PBEsol gives an As_Sn center in SnInAg6 [P4/mmm] (1 in every 4 substituted) (remark: doubtful: it includes the strain energy of another functional's geometry) a substitution energy of 0.34 eV.
LDA predicts that a sheet of VSnS4 [P2/m] (2 layers) has a net moment of 0.09 μB/atom.
Stillinger-Weber (force field) predicts that CdHgZnTe3 [Imm2] has a volume of 31.9 Å³/atom.
HSEsol predicts that the (11-20) surface of KNaI2 [R-3m] (9.4 Å film) has a calculated smallest direct gap of 4.399 eV.
PBE predicts that the (100) surface of LaRu2P2 [I4/mmm] (8.1 Å film) has a calculated band gap of 0.00 eV. Experimentally, bulk LaRu2P2 (I4/mmm) has a band gap of 0 eV (a metal, no gap).
r2SCAN+D3(BJ) gives zinc-blende cadmium(II) selenide [F-43m] a volume of 28.3 Å³/atom. When CdSe (P63mc) is measured, the volume is 28.05 Å³/atom (diffraction).
PET-OMat-S (machine-learned potential) gives Ag2HfSc [P4/mmm] a volume of 20.1 Å³/atom.
rev-vdW-DF2 predicts that AlB2N3 [Cm] has a lattice constant a of 4.639 Å, a lattice constant b of 7.941 Å and a lattice constant c of 3.192 Å.
HSE06@PBE predicts that the (001) surface of perovskite MgGeO3 [Pnma] (5.0 Å film) has a calculated band gap of 3.93 eV. As measured, bulk MgGeO3 (Pbca) has an optical gap of 5.68 eV (polycrystal, 295 K, diffuse reflectance).
PBE predicts that IrCoNi2Si4 [Pm] has a density of states within about 0.4 eV of the Fermi level of 0.340 states/eV per atom.
PBE gives AlB2-type VB2 [P6/mmm] a lattice constant a of 2.999 Å and a lattice constant c of 3.037 Å. As measured, it has a = 3, c = 3.06 Å (C32).
PBE gives beta-Fe2BaS4 a largest spin moment on one atom of 2.559 μB.
r2SCAN gives Al2Ga2InScN6 [Cm] a mean distance from Ga to its 4 nearest neighbours of 1.981 Å and a mean distance from In to its 4 nearest neighbours of 2.112 Å.
LDA predicts that an Al_Si center in Si4Ge3C [P-43m] (1 in every 16 substituted) (remark: doubtful: it includes the strain energy of another functional's geometry) has a substitution energy of 0.03 eV.
r2SCAN+rVV10 predicts that an ultrathin sheet of ordered Sb2Se0.5Te2.5 [C2/m] (layer number N = 1) has an electron affinity of 4.29 eV.
WC predicts that Tl3Br2I [P-6m2] has a hole mass (harmonic mean over directions) of 0.301 m_e.
PBE predicts that Ga5Mo2 [P4/mbm] has a volume of 16.3 Å³/atom.
PBE predicts that the (111) face of In2Pt [Fm-3m] (slab thickness = 3.7 Å) (remark: doubtful: it includes the strain energy of another functional's geometry) has a surface energy of 0.68 J/m2.
r2SCAN predicts that an Au_Mn center in ilmenite-type manganese metagermanate [R-3] (1 in every 8 substituted) has a lattice constant a of 5.029 Å, a lattice constant c of 14.47 Å, a mean distance from the doped site to its 6 nearest neighbours of 2.373 Å and a change in volume per atom of 1.206 %.
PET-OMat-S+D3(BJ) (machine-learned potential) gives Zr3TiSe8 [Pmm2] a volume of 24.7 Å³/atom.
PBE gives Si substituting for N (4-fold site) in HgTiN2 [P3m1] (1 in 18) a net spin moment of the cell of 0.999 μB and a largest spin moment on one atom of 0.106 μB.
PW91 gives N substituting for C (site 3 of 5) in SnSi4C5 [R3m] (20% N) a calculated widest gap near the Fermi level of 0.924 eV and a calculated gap between filled and empty levels of 0.000 eV.
PBE+D3(BJ) predicts that ordered AgAl0.5In0.5Cl4 [P-1] has a density of 3.723 g/cm³, a mean distance to the nearest neighbour of 2.438 Å, a lattice constant a of 6.144 Å, a lattice constant b of 7.353 Å, a lattice constant c of 7.724 Å and a mean distance from Al to its 6 nearest neighbours of 2.360 Å.
PBEsol predicts that Ca substituting for Na in NaLi2H3 [P-3m1] (1 in 9) has a net spin moment of the cell of 1 μB and a largest spin moment on one atom of 0.119 μB.
vdW-DF-cx predicts that a (100) film of BaSi (about 7 Å thick, with Sr for the outermost Ba) has a density of states within about 0.2 eV of the Fermi level of 0.692 states/eV per atom.
optB86b-vdW predicts that the (100) face of NiZrSi2 [Pmn2_1] (slab thickness = 5.8 Å) has a work function of 4.29 eV.
SevenNet-l3i5 (machine-learned potential) gives a Fe_B center in In2BPAs2 [I-4m2] (1 in every 5 substituted) a substitution energy of -0.76 eV.
SevenNet-l3i5+D3(BJ) (machine-learned potential) gives ordered CuIn0.5Al0.5O2 [C2/m] a volume of 11.9 Å³/atom.
PBE gives the (100) face of ordered Ga0.6Al0.4P0.6As0.4 [Imm2] (slab thickness = 5.9 Å) a calculated smallest direct gap of 0.650 eV.
PBEsol gives zinc-blende ZnS [F-43m] a volume of 19.1 Å³/atom. Experimentally, it has a volume of 19.84 Å³/atom (diffraction).
PBEsol predicts that a V_C^{0} center (site 2 of 2) in tantalum monocarbide [P6_3mc] (simulation box of 32 atoms) has a density of states within about 0.4 eV of the Fermi level of 0.427 states/eV per atom.
PBE predicts that a (111) film of MgZr3 (about 10 Å thick) has a calculated band gap of 0.00 eV.